DFT results

CCl4 in P-43m; optB86b-vdW; mass density 1.84 g/cc; energy relative to competing phases 40 meV/atom
T2-molybdenum borosilicide; r2SCAN; mass density 8.74 g/cc; energy relative to competing phases 3 meV/atom; cohesive energy 6.07 eV/atom; density of states at the Fermi level 0.57 per eV per atom; vs experimental value: density = 8.8 g/cm³ (T2, tetragonal D8)
B$_{2}$CoSc in Pnma, No. 62; r2SCAN; computed band-gap energy 0.00 eV
BaPtSb in P6$_{3}$/mmc, No. 194; anisotropic Eliashberg theory in PBEsol; superconducting transition temperature from anisotropic Eliashberg theory 4.0 K; vs experimental value: BaPtSb (P-6m2): superconducting temperature = 1.64 K (by heat capacity, on single crystals)
alpha-Bi2O3 in P21/c; r2SCAN; r2SCAN-calculated ε$_{inf}$ 6.10
Hf$_{2}$InNb in Fm$\bar{3}$m, No. 225; r²SCAN+rVV10; volume 20.3 Å^3/atom
Ba$_{2}$O$_{6}$PaY in Fm$\bar{3}$m, No. 225; r2SCAN; mass density 6.73 g/cc; cohesive energy 6.77 eV/atom
LiSi$_{8}$ in R3m, No. 160; r2SCAN; volume 18.4 Å^3/atom
NaCdP in Pnma; HSE06; ΔE$_{f}$ -0.40 eV/atom
Mg$_{3}$Nb$_{6}$O$_{11}$ in P$\bar{3}$m1, No. 164; r2SCAN; volume 11.8 Å^3/atom; vs experimental value: volume = 11.80 Å³/atom (diffraction)
CuBr-IV in P4/nmm; r²SCAN+D4; volume 21.6 Å^3/atom; vs experimental value: CuBr (F-43m): volume = 23.03 Å³/atom (diffraction)
P$_{2}$Th in I4mm, No. 107, temperature: 300; Boltzmann equation in PET-MAD, on a structure that the potential relaxed and DFT didn't; average phonon thermal conductivity at room temperature from Boltzmann transport with an ML potential 7.91 W/m-K; MLIP-BTE lattice thermal conductivity κ$_{L}$ in the best-conducting direction at room temperature 9.15 W/m-K; κ$_{L}$ along the lowest-κ direction at room temperature (MLIP, BTE) 5.43 W/m-K; ratio of maximum to minimum directional lattice thermal conductivity at room temperature from the Boltzmann transport equation with a machine learning interatomic potential 1.69; isotropic average of κ$_{l}$ at room temperature in the absence of isotopic disorder (MLFF-based Boltzmann transport calculation) 7.91 W/m-K; mean frequency-normalised phonon linewidth at room temperature from MLIP-based Boltzmann transport 1.3 %
lithium tetrahydroborate in P2$_{1}$2$_{1}$2$_{1}$, No. 19; a learned potential, harmonic, on a structure that the potential relaxed and DFT didn't; frequency of the softest zone-centre optic mode with a machine-learning interatomic potential (negative when imaginary) 101 cm-1; highest Γ-point phonon frequency without LO-TO splitting (machine-learning potential) 2515 cm-1; lowest vibrational wavenumber among modes that double the unit cell (machine-learned force field, negative when imaginary) 79 cm-1; MLIP minimum phonon frequency ω$_{min}$ (negative if imaginary, otherwise 0) 0 cm-1; phonon ω$_{max}$ (MLIP) 2517 cm-1; ⟨ω$_{ph}$⟩ (ML potential) 1020 cm-1
PbYb in P4/mmm, No. 123; phonons alone in PBEsol, at 300 K; electron mean free path λ (300 K) 10.1 nm
BeSiN2 in Pmc21; r2SCAN; mass density 3.26 g/cc; energy relative to competing phases -139 meV/atom; cohesive energy 5.91 eV/atom; vs experimental value: BeSiN2 (wurtzite, P63mc): density = 3.24 g/cm³ (calculated from lattice parameters, X-ray)
Hf$_{2}$OsV$_{3}$ in R$\bar{3}$m, No. 166; linear response in PBEsol; electron-phonon coupling strength 0.22
titanium(II) selenide in P6$_{3}$/mmc, No. 194; PBEsol; volume 16.5 Å^3/atom; vs experimental value: volume = 17.06 Å³/atom (diffraction)
Au$_{2}$Th in P6/mmm, No. 191; isotropic Eliashberg theory in PBEsol; T$_{c}$ (isotropic Migdal–Eliashberg) 0.0 K
O$_{2}$RbSb in C2/c, No. 15; r²SCAN with independent particles and HSE06's gap, at 589 nm; birefringence at 589 nm (if below the direct band gap) 0.179; real part of the refractive index at 589 nm (provided the direct gap exceeds the photon energy) 1.93
Ga$_{2}$N$_{4}$TiZn in I$\bar{4}$2m, No. 121; r2SCAN; net magnetization 0.00 μB/atom
PSiTc in C2/m, No. 12; r2SCAN; mass density 6.19 g/cc; energy relative to competing phases 4 meV/atom; cohesive energy 5.33 eV/atom; density of states at the Fermi level 0.03 per eV per atom
N$_{2}$RaTi in P4/nmm, No. 129; r2SCAN; net magnetization 0.00 μB/atom
As$_{2}$Cs$_{2}$Pd in Cmcm, No. 63; r²SCAN+rVV10; volume 31.5 Å^3/atom
PdPt$_{2}$Si$_{6}$ in I4/mmm, No. 139; r2SCAN; net magnetization 0.00 μB/atom